BrI2KSn (space group Amm2) (at p = 1.5 GPa) was studied in r2SCAN, where its unit cell dimension a equals 5.851 Å, its lattice constant b equals 12.20 Å, its c-axis lattice parameter equals 11.86 Å, its calculated density equals 3.856 g/cm3, its average distance from each atom to its closest neighbor equals 3.038 Å and its shortest Br–X distance (X in the first shell) equals 2.849 Å.

Within r2SCAN, Ti2W3 (space group Fmmm) (-2.25% (010) biaxial strain) is found to have a unit cell dimension a of 3.102 Å, a lattice constant b of 4.611 Å, a c-axis lattice parameter of 21.83 Å, a calculated density of 13.77 g/cm3, an average distance from each atom to its closest neighbor of 2.662 Å and a shortest W–X distance (X in the first shell) of 2.651 Å.

Within PBE, a sheet of Sn3GeSe4 is found to have a unit cell dimension a of 7.226 Å, an average distance from each atom to its closest neighbor of 2.764 Å and a height difference Δz between the highest and lowest atoms of 2.490 Å.

Within r2SCAN, Co6MoTi (space group P-6m2) (+1.2% (0001) biaxial strain) is found to have a unit cell dimension a of 5.096 Å, a c-axis lattice parameter of 4.028 Å, a calculated density of 9.119 g/cm3, an average distance from each atom to its closest neighbor of 2.462 Å, a shortest Mo–X distance (X in the first shell) of 2.524 Å and a largest Mo–ligand distance in the first coordination shell of 2.549 Å.

ordered InTe0.5Se0.25S0.25 (space group P3m1) (-1.5% (0001) biaxial strain) was studied in PBE+D3(BJ), where its unit cell dimension a equals 4.081 Å, its c-axis lattice parameter equals 17.17 Å, its calculated density equals 5.536 g/cm3, its average distance from each atom to its closest neighbor equals 2.715 Å, its shortest S–X distance (X in the first shell) equals 2.591 Å and its largest S–ligand distance in the first coordination shell equals 2.591 Å.

ordered Hg0.5Cd0.5Se0.5Te0.5 (space group Pmm2) was studied in r2SCAN, where its unit cell dimension a equals 4.513 Å, its lattice constant b equals 4.517 Å, its c-axis lattice parameter equals 6.333 Å, its calculated density equals 6.682 g/cm3 and its average distance from each atom to its closest neighbor equals 2.724 Å.

Within rev-vdW-DF2, ClFe2P (space group P4mm) (+2% uniaxial deformation along [110]) is found to have a unit cell dimension a of 3.475 Å, a c-axis lattice parameter of 5.617 Å, a calculated density of 4.361 g/cm3, an average distance from each atom to its closest neighbor of 2.312 Å, a shortest P–X distance (X in the first shell) of 2.281 Å and a largest P–ligand distance in the first coordination shell of 2.281 Å.

Zn3InAlO6 (space group R3m) (at 3 GPa) was studied in PBEsol, where its unit cell dimension a equals 3.276 Å, its c-axis lattice parameter equals 41.44 Å, its calculated density equals 5.612 g/cm3, its average distance from each atom to its closest neighbor equals 1.963 Å, its shortest In–X distance (X in the first shell) equals 1.918 Å and its largest In–ligand distance in the first coordination shell equals 1.918 Å.

Within PBE, Cl5CsSn2 (space group I4/mcm) (+2% (001) biaxial strain) is found to have a unit cell dimension a of 8.393 Å, a c-axis lattice parameter of 15.35 Å, a calculated density of 3.365 g/cm3, an average distance from each atom to its closest neighbor of 2.781 Å, a shortest Cs–X distance (X in the first shell) of 3.705 Å and a largest Cs–ligand distance in the first coordination shell of 3.836 Å. When unstrained Cl5CsSn2 (I4/mcm) is measured, a = 8.153, c = 14.882 Å (diffraction structure refinement).

Co2Mn5O12V (space group C2/m) was studied in PBE+U, where its unit cell dimension a equals 10.45 Å, its lattice constant b equals 7.292 Å, its c-axis lattice parameter equals 7.417 Å and its angle between the a and c axes of the conventional cell equals 133.9 °.

Within PBEsol, GeSb2Se4 (space group R-3m) is found to have a unit cell dimension a of 3.856 Å, a c-axis lattice parameter of 38.21 Å, a calculated density of 6.401 g/cm3, an average distance from each atom to its closest neighbor of 2.750 Å, a shortest Sb–X distance (X in the first shell) of 2.802 Å and a largest Sb–ligand distance in the first coordination shell of 2.802 Å.

AlO6Si2 (space group C222) (-2% (001) biaxial strain) was studied in PBEsol, where its unit cell dimension a equals 4.995 Å, its lattice constant b equals 9.010 Å, its c-axis lattice parameter equals 5.956 Å, its calculated density equals 2.220 g/cm3, its average distance from each atom to its closest neighbor equals 1.623 Å and its shortest O–X distance (X in the first shell) equals 1.606 Å.